Simulation summary

crystal, symmetry, system, experiment, theory, remark, result
Mg2LaAu4Zn(10-10) slab, R-3m, 3.9 Å film, -, r²SCAN+D3(BJ), -, electron work function 3.11 eV
Co4Ni3, Immm, -, -, vdW-DF2, -, computed band gap 0.00 eV
Mn7CrCo, Fmm2, -, -, HSE06, -, DOS within ~0.4 eV of E_F 0.802 states/eV per atom
LiCa3SbO6, R-3c, "Ge_Sb, 1 in 4", -, HSE06, -, computed largest eigenvalue gap in the neighborhood of the Fermi level 4.667 eV; computed energy gap between occupied and unoccupied states 0.727 eV; net spin magnetic moment per cell 1 μ_B; max. atomic spin moment m_s 0.158 μ_B
Ca2RhF8, C2/m, -, -, PBEsol, -, net magnetic moment μ 0.09 μB per atom
C3NH5Br, -, sheet, -, PBEsol+D3, -, computed largest eigenvalue gap in the neighborhood of the Fermi level 3.683 eV; computed energy gap between occupied and unoccupied states 3.683 eV
SrCaAuAl, Amm2, "neutral Al-on-Sr antisite, 24-atom cell", -, LDA, -, DOS within ~0.4 eV of E_F 0.666 states/eV per atom
Mg3YCu3, P6_3/m, -, -, PBEsol, -, volume 18.2 Å3/atom
NbSe2Cl2, P-1, "sheet, 1 layer", -, rev-vdW-DF2, -, conduction band minimum below the vacuum level 4.23 eV
FeAsO4, C2, -, "FeAsO4 (P21/c): ordered moment 4.01 μB (for Fe, 4.2 K, time-of-flight neutron powder diffraction)", HLE17, -, max. atomic spin moment m_s 3.972 μ_B
ordered Mg0.4Hg0.2Zn0.4Se(11-20) slab, R3m, 4.1 Å film, -, HSE03, -, computed direct band gap 2.880 eV
Hf2CoGe2, P4/mbm, "(100) surface, 9.3 Å film", -, PBEsol, -, γ_surf 1.91 J/m2
RbSbTe2(11-20) slab, R3m, 8.9 Å film, -, r2SCAN, doubtful: it includes the strain energy of another functional's geometry, γ_surf 0.19 J/m2
Zr3Ir2PdAl3, P-62m, "(10-10) surface, 18.5 Å film", -, HISS, -, DOS within ~0.2 eV of E_F 0.421 states/eV per atom
Sr4AuGa, P4/mmm, -, -, PET-OMat-S (machine-learned potential), -, ΔE_f -0.39 eV/atom
TiSe(11-20) slab, P-6m2, 6.7 Å film, -, HISS, -, conduction band minimum below the vacuum level 3.83 eV
L12-ordered Fe3Pt, -, "Nb_Pt, 1 in 8", -, r2SCAN, -, substitution energy 2.09 eV
Ge4Bi3InTe10, Pm, "neutral Bi vacancy (site 3 of 3), 36-atom cell", -, r2SCAN, -, DOS within ~0.4 eV of E_F 0.315 states/eV per atom
YSi2, P6/mmm, "(10-11) surface, 7.8 Å film", -, PET-MAD-S 1.6 (machine-learned potential), -, γ_surf 0.68 J/m2
ordered In0.25Ga0.75As0.25Sb0.75(11-20) slab, R3m, 4.3 Å film, -, HISS, -, computed band gap 1.88 eV
Ni3Al2ZnGa, C2/m, -, -, MACE-MPA-0 (machine-learned potential), -, B_0 133 GPa
Pd2NiSb6(10-10) slab, P-31m, 11.4 Å film, -, PBEsol, -, electron work function 4.64 eV
SrBi2HfO6, R3, "Pb_Bi (site 2 of 2), 1 in 6", -, r2SCAN, -, net spin magnetic moment per cell 1 μ_B; max. atomic spin moment m_s 0.169 μ_B
HfZr3N4, P-6m2, "Pb substituting for Hf, 1 in 4", -, r2SCAN, -, DOS within ~0.4 eV of E_F 0.263 states/eV per atom
Si3CO8, C2, -, -, mBJ, -, electron band mass 0.79 m_0
NbGa(001) slab, I4_1/amd, 19.7 Å film, -, LDA, -, electron work function 4.11 eV
La2IrAu3Al4, P-4m2, -, -, r2SCAN, -, a 4.384 angstrom; lattice constant c 10.52 angstrom
double perovskite MgLa2RhO6(010) slab, -, 11.2 Å film, -, PBEsol, -, net magnetic moment μ 0.10 μB per atom
ScBiSb2Te6, Cm, "neutral Vac_Sb (site 1 of 2), 30-atom cell", -, rVV10, "doubtful: the moment doesn't fit the electron count, so bands are partly filled on this k-mesh", computed largest eigenvalue gap in the neighborhood of the Fermi level 0.678 eV; computed energy gap between occupied and unoccupied states 0.000 eV
Y6As2PS3, P-1, "neutral As vacancy, 36-atom cell", -, r²SCAN+SOC, -, DOS within ~0.4 eV of E_F 0.335 states/eV per atom
SrPdRuGe2(100) slab, I-4m2, 8.4 Å film, -, optB88-vdW, -, electron work function 4.00 eV
SbAsTe3, Pnma, -, -, HSE06+D3, -, computed direct band gap 0.877 eV